First-principles data

We ran r2SCAN on MnCdSe₂ (space group Cm) (+1.5% uniaxial strain along [001]) and found that its electron band mass is 0.18 m_e.

When 2H-copper indium oxide is calculated with r2SCAN, the mean atomic volume is 14 A^3/atom. Measurements on CuInO2 (R-3m) find a volume of 13.60 Å³/atom (diffraction).

When Au2CuSn3 (space group P-3m1) (-2% uniaxial strain along [1-100]) is calculated with PBEsol, the a is 4.216 Å, the unit-cell edge length c is 16.07 Å, the calculated density is 10.75 g cm⁻³, the mean nearest-neighbour (NN) spacing is 2.695 Å, the shortest Sn–neighbor distance in the first coordination shell is 2.716 Å and the distance from Sn to its farthest first-shell neighbor is 2.838 Å.

We ran r2SCAN on LiReO4 (space group Fd-3m) and found that its bulk modulus B0 is 41 GPa.

We ran r2SCAN on Mg3Sb2 (space group P-3m1) (remark: without LO-TO splitting) and found that its top zone-centre optical mode is 251 1/cm.

We ran GW (G0W0 from PBEsol) on Al₂InP₃ (space group I4̄m2) and found that its computed Eg^dir is 2.476 eV.

When Co₅Ir (space group C2/m) is calculated with SevenNet-0 (machine-learned potential), the isotropic shear modulus μ (Hill approximation) is 61.45 GPa, the Young's modulus (Voigt–Reuss–Hill average) is 167.8 GPa, the polycrystalline Poisson's ratio ν (Hill average) is 0.366, the polycrystalline longitudinal elastic wave velocity vl is 4.966 km s⁻¹, the S-wave velocity of the polycrystalline material is 2.286 km s⁻¹ and the elastic Debye temperature θD is 340.1 K.

When CoFe (space group Cmmm) (-2% biaxial strain in the (001) plane) is calculated with revPBE, the magnetic moment per atom is 2.2 μB per atom. Experiment gives unstrained CoFe (CuZn type, Pm-3m) a saturation moment per atom of 2.35 μB (0 K, ordered state).

When 2H-Si₀.₅Ge₀.₅ (-0.75% uniaxial strain along [1-100]) is calculated with Tersoff (force field), the strain energy Es is 0.548 meV per atom and the uniaxial stress σ (positive in tension) is -1.099 GPa.

We ran LDA on ordered TiSi₀.₅Ge₀.₅ (space group Pmma) and found that its D(E) averaged from about 0.2 eV below to about 0.2 eV above EF is 0.569 states/eV per atom.

When ordered Co₂Ge₀.₅Si₀.₅ (space group P6̄m2) (on the lattice of Pd4GeSi) is calculated with PBE, the magnetic moment per atom is 0.7 μB per atom.

When Cu₂CsI₃ (space group Cmcm) (+0.75% biaxial strain in the (010) plane) is calculated with r2SCAN, the harmonic mean of the directional hole effective masses is 1.573 m_e.

When a two-dimensional structure of Bi₃P₄ (on the lattice of Bi3Se4) is calculated with LDA, the mean nearest-neighbour (NN) spacing is 2.791 Å, the thickness d from the bottommost to the topmost atom is 8.854 Å and the average distance from the P site to the atoms in its nearest-neighbour shell is 2.871 Å.

We ran HSE03 on GaInO₃ (space group Cm) and found that its computed Eg^dir is 2.554 eV. Experimentally, GaInO3 (β-Ga2O3 type, C2/m) has a band gap of 3.3 eV (approximate).

When ω-zirconium is calculated with PBE, the bulk modulus B0 is 96 GPa. When it is measured, the bulk modulus is 104 GPa (ultrasonic interferometry at 6.9-10.9 GPa).

We ran LDA on VHfSe₄ (space group P3̄m1) (+2% biaxial strain in the (0001) plane) and found that its D(E) averaged from about 0.4 eV below to about 0.4 eV above EF is 0.515 states/eV per atom, its spin polarization near EF is 59.19 % and its largest on-site spin moment is 1.151 μB.

We ran PBE on AlLuSc₂O₆ (space group R3) (remark: doubtful) and found that its harmonic mean of the directional hole effective masses is 2.117 m_e.

When LaSO (space group Cmce) (+0.75% uniaxial strain along [100]) is calculated with PBE, the computed Eg^dir is 1.954 eV.

When BaGeH4 (space group P4/nmm) is calculated with LDA, the computed electronic band gap is 0.0 eV.

When Al₂O₃ (alumina) (space group R3m) (-1% biaxial strain in the (0001) plane) is calculated with PBE, the a is 3.010 Å, the unit-cell edge length c is 17.61 Å, the calculated density is 3.675 g cm⁻³, the mean nearest-neighbour (NN) spacing is 1.876 Å, the shortest O–neighbor distance in the first coordination shell is 1.738 Å and the distance from O to its farthest first-shell neighbor is 1.998 Å. As measured, unstrained Al2O3 (phase not stated) has a density of 4 g/cm³ (300 K).

We ran LDA on Si2CO6 (space group C2) (+2.4% uniaxial strain along [010], other dimensions held) and found that its harmonic mean of the directional hole effective masses is 2.671 m_e and its uniaxial stress σ (positive in tension) is 3.706 GPa.

When O'3-NaNiO2 (space group C2/m) is calculated with PBEsol, the mean atomic volume is 10 A^3/atom. Measurements on it find a volume of 9.98 Å³/atom (diffraction).

When SnZnPSb (space group I2₁2₁2₁) (on the lattice of ZnSnPAs) is calculated with MACE-MPA-0+D3(BJ) (machine-learned potential), the isotropic shear modulus μ (Hill approximation) is 17.00 GPa, the Young's modulus (Voigt–Reuss–Hill average) is 48.07 GPa, the polycrystalline Poisson's ratio ν (Hill average) is 0.414, the polycrystalline longitudinal elastic wave velocity vl is 4.438 km s⁻¹, the S-wave velocity of the polycrystalline material is 1.703 km s⁻¹ and the elastic Debye temperature θD is 199.8 K.

We ran MACE-MPA-0 (machine-learned potential) on NiPdRuSi₆ (space group P3m1) and found that its bulk modulus B0 is 150 GPa.

We ran PBEsol on Ni₆PtMn (space group P4/mmm) and found that its magnetic moment per atom is 0.8 μB per atom.

We ran PBE on GeSi₅ (space group Pmma) (at 4.5 GPa) and found that its computed electronic band gap is 0.5 eV.

We ran PBEsol on BiInPt₂ (space group Pmn2₁) and found that its computed electronic band gap is 0.0 eV.

We ran PET-OMat-S (machine-learned potential) on Heusler TiFe2Sn (space group Fm-3m) (-2.4% biaxial strain in the (001) plane) and found that its strain energy Es is 17.47 meV per atom and its average in-plane normal stress (+ tensile, − compressive) is -8.647 GPa.

We ran PBE on TiMgGeO₅ (space group Amm2) and found that its computed electronic band gap is 2.7 eV.

When LiInS₂ (lithium thioindate) (space group P3m1) is calculated with PBEsol, the mean atomic volume is 22 A^3/atom. In the lab, LiInS2 (Pna21) shows a volume of 22.43 Å³/atom (diffraction).

When PdCo₅Ge₂Si (space group Amm2) is calculated with r2SCAN (remark: doubtful: it includes the strain energy of another functional's geometry), the formation energy is -0.2 eV per atom.

We ran PBEsol on Bi₂Co₂NbSc (space group R3m) (remark: doubtful: it includes the strain energy of another functional's geometry) and found that its formation energy is -0.4 eV per atom.